formula  space group  system  functional  remark  result  expt.
Ga3Al3NAs5  Pm  -2.4% uniaxial strain along [001]  DFT (PBEsol)  -  lattice parameter a 5.461 Å; b lattice parameter 3.849 Å; c 11.45 Å; density ρ 4.686 g/cm^3; nearest-neighbor distance averaged over all atoms 2.262 Å; shortest Al–X distance (X in the first shell) 1.917 Å  -
BaSrHgP2  P3m1  on the lattice of BaSrHgAs2  DFT (PBEsol)  doubtful  electronic density of states near the Fermi level (within about 0.2 eV) 0.159 states/eV per atom  -
rock-salt HfN  No. 225  at 3 GPa  DFT (PBE)  -  atomic volume 11.6 Å^3/atom  HfN (Fm-3m) at ambient pressure: volume 11.53 Å³/atom (diffraction)
AgIn  No. 12  +3% biaxial strain in the (001) plane  DFT (r2SCAN)  -  electronic density of states near the Fermi level (within about 0.2 eV) 0.322 states/eV per atom; average v_F 12.17 10⁵ m/s; average in-plane normal stress (+ tensile, − compressive) 2.131 GPa  -
CuInW₂O₈  No. 15  -  DFT (r2SCAN)  doubtful: it includes the strain energy of another functional's geometry  heat of formation -1.99 eV/atom  -
Lu3ScAg4  Im-3m  on the lattice of ScCd3Ag4  DFT (PBEsol)  -  calculated band gap E_g 0.00 eV  -
La₂ScLuO₆  No. 156  -  DFT (PBE)  doubtful  hole effective mass m_h* harmonically averaged over directions 2.314 m0  -
VMoN₂  No. 187  -  DFT (r2SCAN)  -  electronic density of states near the Fermi level (within about 0.2 eV) 0.535 states/eV per atom  -